How well do first-principles methods describe scheelite-type BaMoO4 (I41/a)?

Formation energy: calculated: vdW-DF2 -2.987 eV/atom; r2SCAN+D4 -2.79 eV/atom; HSE06 -2.578 eV/atom; r²SCAN -2.762 eV/atom; PBE0 -2.596 eV/atom; LDA -2.877 eV/atom; PBE -2.583 eV/atom; BEEF-vdW, with its ensemble's spread -2.637 eV/atom; PBEsol -2.608 eV/atom; LAK -2.852 eV/atom; revPBE -2.469 eV/atom; r2SCAN+D3 -2.771 eV/atom; SCAN -2.78 eV/atom; optB86b-vdW -2.721 eV/atom | expt.: -1548 kJ/mol, or -2.674 eV/atom (formation enthalpy); -370 kcal/mol, or -2.67 eV/atom (formation enthalpy, 298 K); -373.8 kcal/mol, or -2.702 eV/atom (formation enthalpy, 298 K)
Debye temperature: calculated: r²SCAN 299 K; PET-OMAD-S (machine-learned potential) 286.9 K; PBEsol 294.1 K | expt.: 295 K (calorimetric, relaxation calorimetry at very low temperatures)
Volume: calculated: PBE 17.26 Å³/atom; HSEsol 16.21 Å³/atom; r2SCAN, at 300 K with vibrations 16.98 Å³/atom; vdW-DF 18.03 Å³/atom; PBEsol 16.36 Å³/atom; WC 16.34 Å³/atom; HSE06 16.85 Å³/atom; PBE0 16.83 Å³/atom; LAK 17.04 Å³/atom; vdW-DF-C09 16.3 Å³/atom; PET-MAD (a learned potential that was trained on r2SCAN), at its own relaxed structure and not DFT's 16.76 Å³/atom; r²SCAN 16.76 Å³/atom; LDA 15.7 Å³/atom; vdW-DF3-opt2 16.58 Å³/atom | expt.: 16.67 Å³/atom (298 K, diffraction)